Computed values

crystal & symmetry & case & theory & remark & result & lab value \\
\hline
HfZr2VN4 & Pmm2 & spins alternating (100) planes & DFT (PBE) & - & electronic density of states near the Fermi level (within about 0.4 eV) 0.368 states/eV per atom; maximum local spin moment 1.587 Bohr magnetons; energy relative to the ferromagnetically initialized configuration -37.18 meV per V atom & - \\
RuCo₂Ni₃Si₃ & Amm2 & - & RPBE & doubtful: it includes the strain energy of another functional's geometry & formation energy per atom -0.4 eV per atom & - \\
WO₃ (tungstic oxide) & P4/nmm & - & DFT (PBE) & - & volume per atom 14 Å3/atom & volume = 13.83 Å³/atom (diffraction) \\
ThCr2Si2-type BaCo₂As₂ & I4/mmm & - & DFT (PBE) & - & volume per atom 20 Å3/atom & - \\
CoCdSi₂As₂ & R3m & - & SevenNet-l3i5 (machine-learned potential) & - & lowest optical phonon frequency at Γ (imaginary shown as negative) 24.73 1/cm & - \\
Sc2TaNbO8 & P2 & -2.4% uniaxial strain along [100] & HSE06 hybrid DFT & - & theoretical minimum direct band gap 5.211 eV & - \\
MoPtSe2Te2 & - & sheet & DFT-LDA & doubtful: it includes the strain energy of another functional's geometry & formation energy per atom -0.2 eV per atom & - \\
YAlN₂ & P3m1 & - & DFT-LDA & - & reciprocal of the direction-averaged inverse hole effective mass 1.706 m0 & - \\
PdAg₃Cu₂Sn₂ & Pm & ε_biax = -1% in the (100) plane & DFT (PBEsol) & - & theoretical energy band gap 0.0 eV & - \\
CrNiTe₂ & P3̄m1 & +3% uniaxial strain parallel to [112̄0] & SevenNet-0 (machine-learned potential) & - & strain-induced change in total energy -1.203 meV per atom; applied uniaxial stress (σ > 0 for tension) 0.159 GPa & - \\
In₃GaP₄ & P4̄3m & -3.6% uniaxial strain parallel to [110] & PET-OMat-S (machine-learned potential) & - & strain-induced change in total energy 9.776 meV per atom; applied uniaxial stress (σ > 0 for tension) -3.533 GPa & - \\
SrCuZnGe₂ & I4̄m2 & ε_biax = +0.75% in the (001) plane & PET-MAD-S 1.6 (machine-learned potential) & - & strain-induced change in total energy 0.817 meV per atom; mean in-plane normal stress in the tension-positive convention 0.927 GPa & - \\